First-principles data

With DFT-LDA, we obtain for ε1-copper germanide (space group Pmmn) (+1.5% biaxial (001) strain at constant perpendicular cell length) a calculated E_gap of 0.00 eV.
Calculations on AgInLa6Zn4 (space group I4/mmm) with HSE12 yield a calculated E_gap of 0.00 eV.
With hybrid DFT (HSE06), we obtain for InN2Y (space group Pmn2_1) a calculated E_gap of 2.12 eV.
Calculations on Ba2CCl2N2 (space group C2/m) with DFT (PBEsol) yield a calculated E_gap of 4.04 eV.
With HSEsol, we obtain for CoIn2Ir3Zr2 (space group C222) ((010) plane strained biaxially by +1%) a calculated E_gap of 0.00 eV.
Calculations on Hf2O7Pb3 (space group I4/mmm) with MGGAC yield a calculated E_gap of 2.45 eV.
With DFT-LDA, we obtain for Cd4MgS3Te2 (space group R3m) (lattice fixed to that of MgZn4S3Te2) (remark: doubtful: the gap is so narrow that the bands may be crossed or inverted) a calculated E_gap of 0.14 eV.
Measurements on GeTe (distorted rock salt, R3m) at ambient pressure find a band gap of 0.6 eV. With TPSS, we obtain for alpha-germanium telluride (space group R3m) (external pressure of 2 GPa) a calculated E_gap of 0.41 eV.